DFT results

In the lab, AlN (F-43m) shows a smallest direct gap of 5.93 eV (film, spectroscopic ellipsometry). We ran HSE on AlN [R3m] and found that its calculated E_g (direct) is 5.611 eV.
In the lab, BaZr0.5Sn0.5O3 (alloy, Pm-3m) shows a band gap of 4.2 eV (UV-vis diffuse reflectance at room temperature). We ran evGW@r2SCAN on Ba2ZrSnO6 [P4/mmm] and found that its calculated E_g (direct) is 4.856 eV.
Experiment gives SrAl4O7 (C2/c) an optical gap of 5.11 eV (powder, doped with 15% Dy3+, combustion synthesis, UV absorption). When SrAl4O7 [C2/c] (+2% uniaxial strain along [010]) is calculated with GGA-PBEsol, the calculated E_g (direct) is 3.691 eV.
When Ca2ZrTiN4 [P4mm] is calculated with HSE03, the calculated E_g (direct) is 1.932 eV.
In experiments on ZnIn2Se4 (I-42m), the band gap is 2.0 eV (film, 295 K, optical absorption). When defect stannite ZnIn2Se4 [I-42m] is calculated with TASK, the calculated E_g (direct) is 2.084 eV.
When CaBeSe2 [I-42d] is calculated with HSE, the calculated E_g (direct) is 3.271 eV.
We ran GW (G₀W₀@r2SCAN) on SrMg2Bi2 [I4/mmm] ((001) in-plane biaxial strain of +2%, no out-of-plane cell relaxation) (remark: doubtful: the step to a band edge, which was taken from another method's bands, may not hold here) and found that its calculated E_g (direct) is 0.534 eV.
When Rb3Na2I5 [Immm] is calculated with GGA-PBEsol, the calculated E_g (direct) is 3.308 eV.
We ran evGW@r2SCAN on SrCaMgS3 [C2/c] (constrained to the SrCaMgSe3 lattice) and found that its calculated E_g (direct) is 4.416 eV.
We ran HSE on MgZnCdSe3 [P1] and found that its calculated E_g (direct) is 2.499 eV.
When BaMoO4 (I41/a) is measured, the optical gap is 4.43 eV (at an unstated temperature, by optical absorption, on a single crystal). When tetragonal BaMoO4 is calculated with SCAN, the calculated E_g (direct) is 4.430 eV.
We ran HSE on Al8PAs5Sb2 [R3m] and found that its calculated E_g (direct) is 1.454 eV and its directional harmonic mean hole mass ⟨1/m_h*⟩⁻¹ is 0.293 m₀.
When Sr2CdAsSb [Cmc2_1] ((010)-plane biaxial strain: +1%) is calculated with HSE, the calculated E_g (direct) is 0.937 eV, the strain energy per atom is 1.579 meV/atom and the mean in-plane stress (negative in compression) is 0.791 GPa.
Measurements on GaN (P63mc) find a band gap of 3.45 eV (wurtzite, 298 K). When GaN is calculated with GW (G₀W₀@PBEsol), the calculated E_g (direct) is 3.125 eV.
As measured, YVO4 (zircon, I41/amd) has a band gap of 3.8 eV (single crystal, optical absorption and reflectance). When YVO4 [P4/nbm] is calculated with HSE, the calculated E_g (direct) is 3.745 eV.
When Mg2OS [Cm] is calculated with GGA-PBEsol, the calculated E_g (direct) is 2.123 eV.